DFT results

Crystal  Symmetry  Method  Remark  K0 [GPa]  measured
3R-MoSSe  R3m  PBE+D3(BJ)  -  60  -
rock salt chromium(III) nitride  Fm-3m  MACE-MPA-0 (machine-learned potential)  not the ground state  145  bulk modulus = 257 GPa (powder, 300 K, synchrotron X-ray diffraction in a large-volume press)
fcc cobalt metal  -  PBE  -  217  bulk modulus = 182 GPa (300 K)
titanium tungsten aluminum carbide (Ti3W3Al2C4)  P3m1  PET-OMAD-S (machine-learned potential)  -  203  -
Ba2SrTi3O9  P-3m1  rigid-ion Morse (force field)  -  164  -
Ga6As  R-3m  PBE  -  43  -
Be2S4SeZn3  R3m  PBEsol  -  80  -
indium aluminum oxide (InAlO3)  R3c  PBEsol  -  181  -
Li2TaAsO6  R-3  PET-OMat-S (machine-learned potential)  -  161  -
rutile WO2  P42/mnm  PBE  -  290  -
scandium aluminum nitride (Sc3AlN4)  Pmmm  PET-MAD-S 1.6 (machine-learned potential)  -  209  -
CdMg4SeTe4  R-3m  MACE-MPA-0 (machine-learned potential)  -  44  -
ZnSiN2  P3m1  AM05  -  178  -
fcc nickel  -  LDA  -  260  bulk modulus = 180 GPa (fcc)
barium lithium sulfide (BaLi2S2)  P-3m1  LDA  -  44  -
CN2TaW2  P-6m2  PET-OMAD-S (machine-learned potential)  -  360  -
manganese cobalt mercury germanide (Mn2Co4HgGe)  R-3m  SevenNet-l3i5 (machine-learned potential)  -  189  -
GeHf2O8Si  I-4  SevenNet-l3i5+D3(BJ) (machine-learned potential)  -  235  -
CuAu-ordered GaInSb2  -  r2SCAN  -  47  -
RhAg4  I4/m  SevenNet-0 (machine-learned potential)  -  103  -
iron aluminum oxide (FeAlO3)  R32  rigid-ion Morse (force field)  not the ground state  253  -
cubic caesium lead fluoride  -  PBEsol  -  45  -
As3In4Sb  P-43m  PW91  -  47  -
C3Ge3Pb2Si4  P3m1  PET-OMAD-S (machine-learned potential)  -  90  -